Simulation summary

According to GGA-PBEsol, trigonal In5GaP6 (P31m, No. 157) has an effective mass of electrons of 0.06 m_e.
According to WC, tetragonal W6PtPd (P4/mmm, No. 123) has a density of states within about 0.2 eV of the Fermi energy of 0.810 states/eV per atom.
According to PET-OMat-S (machine-learned potential), orthorhombic W2TeO9 (Cmmm, No. 65) has a VRH shear modulus G of 133.1 GPa, a Hill-averaged Young's modulus of 327.2 GPa, a Voigt-Reuss-Hill Poisson ratio ν_VRH of 0.229, a speed of sound (longitudinal, polycrystalline) of 7.787 km/s, an aggregate shear-wave velocity V_S of 4.618 km/s and a Debye temperature from elastic wave velocities of 629.2 K.
According to MACE-MPA-0 (machine-learned potential), cubic LiCa2ReO6 (Fm-3m, No. 225) has an E_f of -2.38 eV atom⁻¹.
According to GGA-PBEsol, tetragonal CrAuZn2 (P4/mmm, No. 123) (remark: not the ground state) has a crystal density of 10.79 g/cm^3, an avg. NN distance r_NN of 2.662 Å, a lattice parameter a of 3.194 Å, a unit cell dimension c of 5.729 Å and a mean Cr-site bond distance (CN = 12) of 2.776 Å.
According to optB88-vdW, rhombohedral SnGeIn2Te5 (R3m, No. 160) has a density of states within about 0.2 eV of the Fermi energy of 0.305 states/eV per atom.
According to GGA-PBEsol, Cs2BaSnI6 (P4/m) (+1% biaxial strain in the (001) plane) has a strain energy E_s of 0.888 meV per atom and a mean biaxial stress (tension positive) of 0.288 GPa.
At the PET-OMat-S (machine-learned potential) level, rhombohedral Mg2AlNbO6 (R3, No. 146) (R3 ordered phase, 46% dissimilar pairs) shows a mean atomic volume of 10.6 Å3/atom.
At the HSE06@PBE level, α-quartz SiO2 (+2.4% biaxial strain parallel to (0001), zero out-of-plane strain) shows a computed electronic band gap of 7.53 eV. In experiments on unstrained SiO2 (quartz, P3121), the band gap is 9.0 eV (approximate).
According to PBE+D3(BJ), MgZnGe2O6 (R3) (-2.4% uniaxial strain along [11-20]) has a strain energy E_s of 4.835 meV per atom and a uniaxial tensile stress (negative in compression) of -6.181 GPa.
According to GGA-PBEsol, rhombohedral PbZn4S4Se (R3m, No. 160) has an effective mass of electrons of 0.98 m_e.
At the rigid-ion Morse (force field) level, monoclinic MgSiO3 (Cm, No. 8) (remark: doubtful: it relaxed to a cell whose proportions differ from the given one's by over 8%) shows a lowest Γ-point phonon frequency excluding acoustic modes (imaginary reported as negative) of -156.5 1/cm.
According to GFN1-xTB (tight binding), cubic GaAs (Pa-3, No. 205) (at the lattice parameters of InAs) has a speed of sound (longitudinal, polycrystalline) of 3.740 km/s, an aggregate shear-wave velocity V_S of 2.243 km/s and a Debye temperature from elastic wave velocities of 255.9 K. As measured, unstrained GaAs (F-43m) has a longitudinal speed of sound of 5.15 km/s (acoustic velocity for backward Brillouin scattering) and a transverse speed of sound of 3.35 km/s (single crystal, 300 K, piezoelectrically active shear mode). As measured, unstrained GaAs (zinc blende, F-43m) has a Debye temperature of 360 K (calorimetric).
According to GGA-PBEsol, rhombohedral FeCo2 (R3m, No. 160) ((10-10)-plane biaxial strain: -1.5%) (remark: doubtful) has a strain energy E_s of 5.908 meV per atom.
According to r²SCAN, KSbS2 (R-3m) has a mean atomic volume of 26.0 Å3/atom.
At the PBE+D3(BJ) level, S (P3121) (+2.25% biaxial strain in the (0001) plane, other dimensions held) shows an avg. NN distance r_NN of 2.076 Å, a minimum first-shell distance around S of 2.076 Å and a maximum first-shell bond length around sulfur of 2.076 Å.
At the HSE06@PBE level, a nanosheet of HfSSe shows a computed electronic band gap of 1.52 eV.
According to GGA-PBEsol, rhombohedral GeSn2C2 (R3m, No. 160) has a density of states within about 0.2 eV of the Fermi energy of 0.230 states/eV per atom.
At the PET-OMat-S+D3(BJ) (machine-learned potential) level, tetragonal ordered Ge0.2Si0.8C (I-4m2, No. 119) (under uniaxial strain of -2.4% in the [110] direction) shows a strain energy E_s of 5.646 meV per atom and a uniaxial tensile stress (negative in compression) of -7.062 GPa.
At the GGA-PBEsol level, AlAsO4 (P3121) (on the lattice of AlPO4) (remark: doubtful) shows an orientationally averaged effective hole mass (harmonic average) of 4.040 m_e.
At the AM05 level, PtCoGeSi (P21/m) shows a mean atomic volume of 13.8 Å3/atom.
According to GGA-PBE, defect chalcopyrite CdIn2Se4 has an orientationally averaged effective hole mass (harmonic average) of 0.279 m_e.
At the optB88-vdW level, hexagonal TiO2 (P6_222, No. 180) ((10-10)-plane biaxial strain: +2%) shows a strain energy E_s of 4.046 meV per atom and a mean biaxial stress (tension positive) of 1.683 GPa.
At the GGA-PBE level, wurtzite BP ((0001)-plane biaxial strain: -1%) shows a mean atomic volume of 11.5 Å3/atom. When unstrained BP (F-43m) is measured, the volume is 11.77 Å³/atom (diffraction).
According to GGA-PBEsol, tetragonal La2FeScO6 (P4/mmm, No. 123) has a magnetization M of 0.24 Bohr magnetons per atom.
According to vdW-DF2, rhombohedral In2GaAlP4 (R3m, No. 160) (ε = +2.4% along [11-20], all other strain components zero) has an effective mass of electrons of 0.09 m_e.
According to GGA-PBEsol, tetragonal GeYSbS4 (I-4m2, No. 119) has a mean atomic volume of 22.5 Å3/atom.
According to GGA-PBE, monoclinic GeSi5 (C2/m, No. 12) has a computed electronic band gap of 0.35 eV.
According to GGA-PBEsol, trigonal MgSnN2 (P3m1, No. 156) (remark: without LO-TO splitting) has a top zone-centre optical mode of 658 1/cm.
At the r2SCAN+D3(BJ) level, orthorhombic Mo2VReS8 (Pmm2, No. 25) ((010)-plane biaxial strain: -2.4%) shows a lattice parameter a of 3.107 Å, a b-axis length of 11.97 Å, a unit cell dimension c of 5.357 Å, a crystal density of 5.715 g/cm^3, an avg. NN distance r_NN of 2.354 Å and a minimum first-shell distance around Mo of 2.365 Å.
According to GGA-PBE, orthorhombic PrMn2CoAl2 (Pmma, No. 51) has a lattice parameter a of 7.630 Å, a b-axis length of 3.991 Å and a unit cell dimension c of 7.035 Å.
According to GGA-PBEsol, tetragonal Fe5Co4Pt (P4/mmm, No. 123) has a magnetization M of 2.09 Bohr magnetons per atom.